Calculated properties

compound; symmetry; system; functional; remark; computed min. direct gap [eV]; experimental value
ordered PbSe0.5Te0.5; Pmn21; -; GW (G₀W₀@r2SCAN); -; 0.979; PbSe0.5Te0.5 (alloy, Fm-3m): band gap 0.3 eV (300 K, optical gap)
Cs3TaO4(1 0 0) slab; I-42m; 15.3 Å film; HSE12s; -; 4.062; -
Cs2NbSeCl5(1 0 0) slab; I4mm; 14.6 Å film; DFT-HSE06; -; 2.769; -
InGa2Te3; Cm; -; r2SCAN+rVV10; -; 1.074; -
MgAl2GeO6(1 1 0) slab; C2/c; 12.5 Å film; HISS; -; 4.547; -
HfPt2Se3Te3; Cm; -; DFT-r2SCAN; doubtful: the gap is so narrow that the bands may be crossed or inverted; 0.533; -
LiSn3BiTe5(11-20) slab; R3m; 6.6 Å film; DFT-HSE06; -; 0.773; -
In2AlAs3; C2; (100) surface, 12.6 Å film; DFT-HSE06; -; 1.582; -
YSc2InN4; Imma; -; DFT-HSE06; -; 1.880; -
CsMgBi; P4/nmm; -; DFT-HSE06; -; 1.236; -
SrGeF; R-3m; -; DFT-HSE06; -; 1.106; -
ordered AgCl0.5Br0.5(1 0 0) slab; Fmm2; 11.2 Å film; DFT-HSE06; -; 3.019; -
HgPo(10-10) slab; P3121; 5.3 Å film; DFT-HSE06; -; 1.018; -
LuBiO4; P2/c; -; HISS; -; 2.758; -
Y2NiAs2; P63/mmc; (11-20) surface, 8.1 Å film; DFT-HSE06; -; 0.570; -
GaSiO3(11-20) slab; P-31m; 9.4 Å film; HSEsol; -; 4.698; -